Computed values

Task: estimate the r²SCAN result for the calcium osmium oxide Ca$_{2}$Os$_{2}$O$_{7}$ (space group Fd-3m, #227).
Answer: density 7.07 g/cm³, energy above competing phases 8 meV/atom and cohesive energy 5.67 eV/atom

Q: What does r²SCAN give for the (001) surface plane of ordered Ta$_{0.5}$Nb$_{0.5}$O$_{2}$ (space group P2$_{1}$, #4)?
A: The ionization potential is 4.95 eV.

As measured, Mo5Si3 (I4/mcm) has a shear modulus of 126 GPa (single crystal, average of single-crystal elastic constants) and a Young's modulus of 323 GPa (single crystal, average of single-crystal elastic constants).
Q: What does r²SCAN give for tetragonal Mo5Si3 (space group I4/mcm)?
A: The shear modulus is 132 GPa and the Young's modulus is 337 GPa.

Task: estimate the r²SCAN+rVV10 result for Ge2WO7 (space group Immm).
Answer: energy of formation -1.82 eV per atom

Task: estimate the r²SCAN+U result for Mg₂CrRuO₆ (magnesium chromium ruthenium oxide) (space group R3, #146).
Answer: energy of formation -2.23 eV per atom

Q: What does HSE06 give for NiAs-type vanadium monotelluride?
A: The mean altermagnetic splitting in HSE06 is 0.145 eV.

Task: estimate the PBEsol+DMFT at 600 K with a fixed double counting, paramagnetic result for Nb3Mn3BeSi2 (space group P-62m) (double counting: fixed, bands: pbesol, kelvin: 600).
Answer: paramagnet's gap by DMFT 0.0 eV, mass enhancement by DMFT 2.58, electronic heat capacity coefficient γ by DMFT, per formula unit 27.9 mJ/(mol K²), paramagnet's largest lasting local moment along one axis by DMFT 1.43 μB and largest instantaneous local moment along one axis by DMFT 2.47 μB

Task: estimate the PBEsol+DMFT at 600 K with a fixed double counting result for TcMnOs$_{6}$ intermetallic (space group P-6m2, #187) (double counting: fixed, kelvin: 600).
Answer: magnetic ions' share of the states at the poorer edge of the gap by DMFT, taken as 0 if there is no gap or a wide band sets it 0.00 %

Task: estimate the PBEsol result for infinite-layer NiNdO$_{2}$ (along: 0 0 1).
Answer: ideal tensile strength 38.8 GPa and tensile strain at the peak stress 44 %

Task: estimate the r²SCAN+U result for Mo3O5 (space group P21/c).
Answer: largest atomic moment 1.62 μB and magnetisation 0.00 T

Task: estimate the r²SCAN+U result for Mn$_{3}$SrSb$_{2}$O$_{9}$ (space group P6$_{3}$/mcm, #193).
Answer: largest atomic moment 3.82 μB, magnetisation 0.00 T, size of the spin polarisation at Fermi level 0.00 % and lead of parallel spins over the best other order -13 meV per magnetic atom

Q: What does r²SCAN give for Fe$_{6}$NiPt intermetallic (space group Fm-3m, #225)?
A: The net moment is 2.31 μB per atom.

Q: What does HSE06 give for MnTiO2(OH)2 (space group Fdd2)?
A: The mean altermagnetic splitting in HSE06 is 0.031 eV.

Task: estimate the HSE06 result for AgCd2AlO4 (space group I-42m).
Answer: computed least direct gap 1.78 eV and computed band gap with spin-orbit coupling 1.34 eV

Q: What does r²SCAN+U give for pyrochlore Mn$_{2}$Gd$_{2}$O$_{7}$?
A: The density is 7.11 g/cm³ and the energy above competing phases is -27 meV/atom.

Q: What does r²SCAN+U give for the titanium iridium fluoride TiIrF$_{5}$ (space group C2/m, #12)?
A: The computed least direct gap is 0.23 eV.